DFT results

WC run on Sc₄IrAu (P4/mmm, No. 123) finished: DOS near E_F (about ±0.2 eV) = 1.534 states/eV per atom
HSE06 hybrid DFT run on TiVGe (I4/mmm, No. 139) finished: average volume per atom = 14.8 Å³ per atom
r2SCAN meta-GGA run on BaSrCa2O2Te2 (P3m1), +1.2% biaxial strain in the (0001) plane (remark: without LO-TO splitting) finished: highest optical phonon frequency at Γ = 553 cm⁻¹
r2SCAN meta-GGA run on CdHgZn₂Te₄ (P3m1, No. 156) (remark: without LO-TO splitting) finished: highest optical phonon frequency at Γ = 183 cm⁻¹
DFT (PBEsol) run on Ag2CdSiS4 (Pmn21), +2.4% biaxial strain in the (010) plane (remark: doubtful) finished: total (electronic + ionic) dielectric constant = 10.0
r2SCAN+D3(BJ) run on Ru₃WO₈ (Immm, No. 71) finished: average volume per atom = 10.7 Å³ per atom
LDA+SOC run on ZB GaAs, +3.6% uniaxial strain along [111] finished: computed band gap E_g = 0.00 eV; vs measured: unstrained GaAs (sphalerite, F-43m): band gap = 1.43 eV (at Γ)
DFT (PBEsol) run on CaMg₂Sb₂ (P3̄m1, No. 164) finished: E_f = -0.73 eV/atom
rVV10 run on SeO₂ (Pmc2₁, No. 26), +3% uniaxial strain along [010] (remark: doubtful: it relaxed to a cell whose proportions differ from the given one's by over 8%) finished: strain-induced change in total energy = 0.837 meV per atom, uniaxial normal stress (compression negative) = 0.641 GPa
HSE06 hybrid DFT run on LaTi₂Si₂N (I4/mmm, No. 139) finished: wavenumber of the lowest-lying optical phonon at the Brillouin zone centre (negative if imaginary) = 100.4 cm⁻¹
OFR2 run on In₃Sb₂ (P3̄m1, No. 164) (remark: doubtful: it includes the strain energy of another functional's geometry) finished: E_f = -0.02 eV/atom
r2SCAN+SOC run on L12 Mn₃Ge (Pm3̄m, No. 221), -1.2% uniaxial strain along [001] finished: computed band gap E_g = 0.00 eV; vs measured: unstrained Mn3Ge (phase not stated): band gap = 0 eV (a metal, no gap)
MACE-MPA-0 (machine-learned potential) run on MnNi₅ (Cmmm, No. 65), +2.25% shear strain between [100] and [010] finished: strain-induced change in total energy = 2.165 meV per atom, shear component of the stress tensor = 2.739 GPa
r2SCAN+SOC run on AuPd₂Zn (P4/mmm, No. 123) (remark: doubtful) finished: average Fermi velocity = 5.796 10⁵ m/s
mBEEF run on wurtzite ZnTe (P63mc) finished: computed band gap E_g = 1.75 eV; vs measured: ZnTe (P63mc): band gap = 2.3 eV (nanostructure, micro-photoluminescence of single nanowires at room temperature)
PBEsol+DMFT run on MnIn2S2Se2 (P1) finished: maximum long-time d-shell magnetic moment in the paramagnetic phase = 4.789 Bohr magnetons, largest instantaneous d-shell magnetic moment = 4.811 Bohr magnetons
SevenNet-l3i5 (machine-learned potential) run on V₂NiSi (P4/mmm, No. 123) finished: average volume per atom = 12.2 Å³ per atom
revPBE0+SOC run on CsNaCdSnS₄ (I4̄, No. 82) finished: computed band gap E_g = 3.71 eV
PBEsol+D3(BJ) run on NaLi₂BiBr₆ (R3̄, No. 148) finished: E_f = -1.54 eV/atom
MACE-MPA-0 (machine-learned potential) run on InVO₄-V finished: average volume per atom = 11.5 Å³ per atom; vs measured: InVO4 (Cmcm): volume = 13.53 Å³/atom (diffraction)
optB86b-vdW run on HfZrS3Te (P3m1) finished: DOS near E_F (about ±0.2 eV) = 0.245 states/eV per atom
HSE06 hybrid DFT run on La₆As₂SbBiP₂ (C2/m, No. 12) finished: computed band gap E_g = 0.00 eV
r2SCAN meta-GGA run on Nb4Rh4Sn3Sb (P-43m) finished: cell parameter a = 6.168 Å, density ρ = 8.923 g/cm^3, avg. NN distance r_NN = 2.663 Å, distance from tin to the closest atom in its first coordination shell = 2.680 Å, d_max from Sn to its first coordination shell = 2.680 Å
DFT (PBEsol) run on Cd₆TeS₄Se (Cm, No. 8) finished: computed band gap E_g = 0.86 eV